Computed values

KYNiCl6 (P312)
functional: PET-OMat-S (machine-learned potential)
stiffness matrix element C44: 6.39 GPa
isotropic Poisson ratio (VRH): 0.303
polycrystalline P-wave velocity: 3.315 km/s
isotropic aggregate V_S: 1.762 km/s
Debye temperature from elastic constants: 190.1 K

Co2Pd2Pt (I4mm)
functional: EAM (force field)
stiffness matrix element C44: 89.36 GPa
isotropic Poisson ratio (VRH): 0.368
polycrystalline P-wave velocity: 4.677 km/s
isotropic aggregate V_S: 2.139 km/s
Debye temperature from elastic constants: 302.9 K

Pb3Si3N8 (P-6), fixed Ge3Si3N8 cell
functional: PET-OMAD-S (machine-learned potential)
stiffness matrix element C44: 3.38 GPa
isotropic Poisson ratio (VRH): 0.431

Ti3Cu4SiGe (P-6)
functional: PET-OMAD-S (machine-learned potential)
stiffness matrix element C44: 93.36 GPa
isotropic Poisson ratio (VRH): 0.285
polycrystalline P-wave velocity: 5.942 km/s
isotropic aggregate V_S: 3.258 km/s
Debye temperature from elastic constants: 453.8 K

NbIrSi (F-43m)
functional: DFT (PBEsol)
stiffness matrix element C44: 105.5 GPa
isotropic Poisson ratio (VRH): 0.324
polycrystalline P-wave velocity: 5.737 km/s
isotropic aggregate V_S: 2.925 km/s
Debye temperature from elastic constants: 379.3 K

Rb2NaAuH6 (I4/mmm)
functional: PET-MAD-S 1.6 (machine-learned potential)
stiffness matrix element C44: 11.29 GPa
isotropic Poisson ratio (VRH): 0.160
polycrystalline P-wave velocity: 2.877 km/s
isotropic aggregate V_S: 1.830 km/s
Debye temperature from elastic constants: 231.8 K

wurtzite mercury telluride
functional: DFT (r2SCAN)
stiffness matrix element C44: 11.06 GPa
isotropic Poisson ratio (VRH): 0.349
polycrystalline P-wave velocity: 2.738 km/s
isotropic aggregate V_S: 1.320 km/s
Debye temperature from elastic constants: 134.2 K
experiment: HgTe (F-43m): Poisson's ratio 0.344 (isotropic average of measured elastic constants), longitudinal speed of sound 2.76 km/s (298 K), Debye temperature 141.5 K

A15 iron
functional: DFT (r2SCAN)
stiffness matrix element C44: 47.95 GPa
maximum site-projected spin moment: 2.819 μB
isotropic Poisson ratio (VRH): 0.306
polycrystalline P-wave velocity: 5.844 km/s
isotropic aggregate V_S: 3.087 km/s
Debye temperature from elastic constants: 448.9 K
experiment: Fe (Im-3m): Poisson's ratio 0.293 (293 K), longitudinal speed of sound 5.85 km/s (plate (bulk) velocity), transverse speed of sound 3220 m/s, Debye temperature 457 K (calorimetric, from low-temperature heat capacity); Fe (fcc, Fm-3m): ordered moment 0.7 μB (for Fe, metastable fcc phase)

Fe5PtPd3Ni (P4mm)
functional: SevenNet-l3i5 (machine-learned potential)
stiffness matrix element C44: 62.00 GPa
isotropic Poisson ratio (VRH): 0.335
polycrystalline P-wave velocity: 4.346 km/s
isotropic aggregate V_S: 2.166 km/s
Debye temperature from elastic constants: 303.2 K

Sc3Al2N5 (I-4m2)
functional: PET-MAD-S 1.6 (machine-learned potential)
stiffness matrix element C44: 75.60 GPa
isotropic Poisson ratio (VRH): 0.325
polycrystalline P-wave velocity: 8.568 km/s
isotropic aggregate V_S: 4.362 km/s
Debye temperature from elastic constants: 623.6 K

Sr4Zr3O10 (I4/mmm)
functional: rigid-ion Morse (force field)
stiffness matrix element C44: 53.28 GPa
isotropic Poisson ratio (VRH): 0.272
polycrystalline P-wave velocity: 7.060 km/s
isotropic aggregate V_S: 3.954 km/s
Debye temperature from elastic constants: 531.5 K

CuSnSb2 (I-42d)
functional: PET-OMAD-S (machine-learned potential)
stiffness matrix element C44: 8.54 GPa
isotropic Poisson ratio (VRH): 0.448

Hg2Cd2S3Te (P4mm)
functional: MACE-MPA-0 (machine-learned potential)
stiffness matrix element C44: 11.29 GPa
isotropic Poisson ratio (VRH): 0.379
polycrystalline P-wave velocity: 3.062 km/s
isotropic aggregate V_S: 1.351 km/s
Debye temperature from elastic constants: 155.2 K

Sc2CoCrO6 (R-3)
functional: SevenNet-l3i5 (machine-learned potential)
stiffness matrix element C44: 52.89 GPa
isotropic Poisson ratio (VRH): 0.288
polycrystalline P-wave velocity: 6.582 km/s
isotropic aggregate V_S: 3.593 km/s
Debye temperature from elastic constants: 542.7 K

Pt3Ni3GeSi2 (I-4m2)
functional: MACE-MPA-0 (machine-learned potential)
stiffness matrix element C44: 45.72 GPa
isotropic Poisson ratio (VRH): 0.392
polycrystalline P-wave velocity: 4.407 km/s
isotropic aggregate V_S: 1.858 km/s
Debye temperature from elastic constants: 255.7 K

ZrPd2In (P4/mmm)
functional: MACE-MPA-0 (machine-learned potential)
stiffness matrix element C44: 31.40 GPa
isotropic Poisson ratio (VRH): 0.395
polycrystalline P-wave velocity: 3.285 km/s
isotropic aggregate V_S: 1.370 km/s
Debye temperature from elastic constants: 173.8 K
experiment: ZrPd2In (Heusler, Fm-3m): Debye temperature 236 K (ceramic, calorimetric, specific heat)

Cd5MgSe4Te2 (P3m1)
functional: PET-OMat-S+D3(BJ) (machine-learned potential)
stiffness matrix element C44: 11.60 GPa
isotropic Poisson ratio (VRH): 0.367
polycrystalline P-wave velocity: 3.446 km/s
isotropic aggregate V_S: 1.577 km/s
Debye temperature from elastic constants: 170.1 K

Cu3Au-type ScIr3
functional: DFT-LDA
stiffness matrix element C44: 194.7 GPa
isotropic Poisson ratio (VRH): 0.297
polycrystalline P-wave velocity: 5.137 km/s
isotropic aggregate V_S: 2.760 km/s
Debye temperature from elastic constants: 376.3 K

Mo5Al2C3 (R-3m)
functional: SevenNet-l3i5 (machine-learned potential)
stiffness matrix element C44: 75.96 GPa
isotropic Poisson ratio (VRH): 0.365
polycrystalline P-wave velocity: 6.104 km/s
isotropic aggregate V_S: 2.814 km/s
Debye temperature from elastic constants: 401.8 K

MoRuSi (P-6m2), on the lattice of MoRuGe
functional: MACE-MPA-0 (machine-learned potential)
stiffness matrix element C44: 36.54 GPa
isotropic Poisson ratio (VRH): 0.384
polycrystalline P-wave velocity: 5.732 km/s
isotropic aggregate V_S: 2.492 km/s
Debye temperature from elastic constants: 341.9 K

TiGaBr6 (R-3)
functional: SevenNet-l3i5 (machine-learned potential)
stiffness matrix element C44: 15.24 GPa
isotropic Poisson ratio (VRH): 0.230
polycrystalline P-wave velocity: 2.924 km/s
isotropic aggregate V_S: 1.732 km/s
Debye temperature from elastic constants: 187.3 K

In4Ga2AlP7 (R3m)
functional: PET-MAD-S 1.6 (machine-learned potential)
stiffness matrix element C44: 33.10 GPa
isotropic Poisson ratio (VRH): 0.275
empirically estimated Vickers hardness: 5.565 GPa
polycrystalline P-wave velocity: 5.273 km/s
isotropic aggregate V_S: 2.936 km/s
Debye temperature from elastic constants: 340.4 K

Cu3AgPd5 (I-4m2)
functional: PET-OMAD-S (machine-learned potential)
stiffness matrix element C44: 17.03 GPa
isotropic Poisson ratio (VRH): 0.441
polycrystalline P-wave velocity: 4.039 km/s
isotropic aggregate V_S: 1.311 km/s
Debye temperature from elastic constants: 177.2 K

WCo2Pt (P4/mmm)
functional: SevenNet-0 (machine-learned potential)
stiffness matrix element C44: 101.7 GPa
isotropic Poisson ratio (VRH): 0.363
polycrystalline P-wave velocity: 4.995 km/s
isotropic aggregate V_S: 2.315 km/s
Debye temperature from elastic constants: 330.1 K